DFT results

| compound | space group | system | functional | calculated energy gap [eV] | lab value |
|---|---|---|---|---|---|
| monoclinic ordered CdS0.25Se0.25Te0.5 | Cm | - | HSE03 | 0.75 | - |
| orthorhombic ordered Zr0.5Ti0.5C | Pmmn | (010) slab, 6.8-Å-thick slab | DFT-PBE | 0.00 | - |
| monoclinic ordered In0.5Ga0.5P | Cm | - | PBE0 | 2.33 | In0.5Ga0.5P (alloy, F-43m): band gap = 1.9 eV (295 K) |
| TiH2 (titanium dihydride) | - | (101) slab, thickness ~8 Å, Cl replacing the outermost H atoms | DFT-PBEsol | 0.00 | - |
| trigonal TaWC (tantalum tungsten carbide) | P3m1 | (11-20) slab, 4.6-Å-thick slab | DFT-PBEsol | 0.00 | - |
| ZrTiO4 | I-4m2 | - | DFT-PBE | 2.22 | ZrTiO4 (alloy, Pbcn): band gap = 3.65 eV (diffuse reflectance at room temperature) |
| Cd5STe4 | Imm2 | - | DFT (LDA) | 0.44 | - |
| BiSbTe3 | - | two-dimensional crystal | DFT-r2SCAN | 0.98 | - |
| CuZn intermetallic | - | (110) slab, with a thickness of about 8 Å | DFT (LDA) | 0.00 | - |
| chalcopyrite LiInTe2 | I-42d | (110) surface, 4.6 Å film | HSE06@PBE | 2.37 | bulk LiInTe2 (tetragonal, I-42d): band gap = 1.5 eV (direct) |
| monoclinic H4SnN2F2 | C2/m | two-dimensional crystal, 2-layer-thick film | r²SCAN+D3(BJ) | 4.09 | - |
| tetragonal LaRhSi3 (lanthanum rhodium silicide) | I4mm | (100) slab, 8.5-Å-thick slab | DFT-PBE | 0.00 | bulk LaRhSi3 (tI10 (BaNiSn3 type), I4mm): band gap = 0 eV (a metal, no gap) |